Computed values

| formula | space group | functional | bulk modulus [GPa] | experimental value |
|---|---|---|---|---|
| zinc-blende CuI | - | vdW-DF2 | 30 | bulk modulus = 36.6 GPa (powder, high-pressure neutron diffraction) |
| K2Mg(CO3)2 | R-3m | HSE06, Reuss's bound, as under hydrostatic pressure | 46 | bulk modulus = 57 GPa (single crystal, synchrotron single-crystal XRD in a diamond-anvil cell) |
| CaO5SiTi | C2/c, no. 15 | r2SCANh | 140 | bulk modulus = 131.4 GPa (titanite structure, A2/a, isothermal, high-pressure phase, fit to data above 3.6 GPa, K' fixed at 4, high-pressure X-ray diffraction) |
| rock-salt BrRb | Fm-3m, no. 225 | PBE+D3 | 14 | bulk modulus = 13 GPa (NaCl structure, 298 K, adiabatic) |
| zircon ErO4V | - | BLYP | 126 | bulk modulus = 134 GPa (single crystal, single-crystal XRD in helium) |
| TiBe12 | I4/mmm | AM05 | 128 | bulk modulus = 134 GPa (298 K, adiabatic) |
| α-quartz-type GaAsO4 | P3121 | PBE+D3 | 37 | - |
| BaF4Zn | Cmc2_1, no. 36 | r2SCAN+D3, Reuss's bound, as under hydrostatic pressure | 58 | - |
| hcp Re | - | HSE06+D3 | 432 | bulk modulus = 372 GPa (hcp, earlier compression experiment) |
| 211 MAX phase AlCTi2 | - | r2SCAN+rVV10 | 149 | bulk modulus = 144 GPa (MAX phase) |
| rock-salt OSr | Fm-3m, no. 225 | RPBE | 76 | bulk modulus = 91.2 GPa (adiabatic) |
| B2CNi2Y | I4/mmm, no. 139 | rVV10 | 177 | bulk modulus = 180 GPa (body-centred tetragonal borocarbide, single crystal, resonant ultrasound spectroscopy) |
| BaO11V6 | P6_3/mmc, no. 194 | AM05, Reuss's bound, as under hydrostatic pressure | 179 | - |
| cubic perovskite BaO3Ti | - | r2SCAN+D4 | 183 | bulk modulus = 200 GPa (cubic perovskite) |
| GeLi2O3 | Cmc2_1, no. 36 | r2SCAN0 | 79 | - |
| BBe4 | P4/nmm, no. 129 | optB86b-vdW | 138 | bulk modulus = 132 GPa (ceramic, contains BeO and BeB2 impurities, some porosity) |